Simulation summary

According to RPA@r²SCAN, Cr2GaC MAX phase has an E_form of -0.18 eV/atom.

At the rev-vdW-DF2 level, Ge3Bi2Te6 (R-3m) shows a harmonic mean of the directional hole effective masses of 0.088 m0.

According to HSE, ordered YSi1.25Ge0.75 (C2) has a mean density of states in a window of roughly ±0.4 eV centred on E_F of 0.303 states/eV per atom.

At the GGA-PBEsol level, RuCoCu2Al2 (Fmm2) shows a V/N of 12.8 Å³/atom.

As measured, SrBi2O6 (P-31m) at ambient pressure has a = 5.541, c = 5.34 Å (diffraction). At the HSE level, SrBi2O6 (P-31m) (external pressure of 5 GPa) shows an a-axis lattice constant of 5.507 Å, a lattice constant c of 5.169 Å, a density of 7.359 g/cm^3, a mean nearest-neighbour (NN) spacing of 2.129 Å, a shortest bond length from Sr to its first coordination sphere of 2.500 Å and a first-shell Sr bond distance (max.) of 2.500 Å.

According to MS-B86bl, Ti3IrPd2Ge2Si (Amm2) has a V/N of 15.1 Å³/atom.

According to TPSS, PdTl6 (P4/mmm) has a mean density of states in a window of roughly ±0.2 eV centred on E_F of 0.551 states/eV per atom.

According to HSE, CrGaF6 (R-3) has a largest local spin magnetic moment μ_spin of 2.857 μB.

When NaUO3 (Pnma) is measured, the volume is 14.11 Å³/atom (diffraction). According to SevenNet-l3i5 (machine-learned potential), NaUO3 (Pm-3m) has a V/N of 15.8 Å³/atom.

According to HSE06+BSE, HfTi3O8 (P422) has a binding energy of the lowest zero-momentum exciton of 0.462 eV, a photon energy of the first optically allowed exciton resonance of 3.418 eV, a lowest photon energy hν with α ≥ 10 μm⁻¹ of 3.316 eV, a reflectance at 589 nm of 19.50 % and a n(589 nm) of 2.582.

According to r²SCAN+rVV10, SiCl3 (R-3) ((0001)-plane biaxial strain: -2.4%, cell clamped out of plane) has a harmonic mean of the directional hole effective masses of 2.652 m0.

According to optB88-vdW, TaIrCu4 (F-43m) has a mean density of states in a window of roughly ±0.2 eV centred on E_F of 0.241 states/eV per atom, a G_VRH of 95.16 GPa, a Young's modulus E in the Hill approximation of 250.5 GPa, a second-order elastic constant C11 of 369.6 GPa, a second-order elastic constant C12 of 155.9 GPa and a second-order elastic constant C44 of 88.06 GPa.

At the HSE level, Ta3NbO10 (Cm) (+0.8% biaxial strain in the (001) plane) shows a theoretical bandgap energy of 3.28 eV.

At the GGA-PBEsol level, CaPt6B2 (P6/mmm) (external pressure of 3 GPa) shows a mean density of states in a window of roughly ±0.2 eV centred on E_F of 0.296 states/eV per atom.

At the GGA-PBEsol level, CrNi2Al3 (P4/mmm) ((001)-plane biaxial strain: +1%) (remark: not the ground state) shows a net spin moment of 0.00 μB/atom.

According to TPSS, NiTeBr (C2/m) (remark: doubtful: it includes the strain energy of another functional's geometry) has an E_form of -0.23 eV/atom.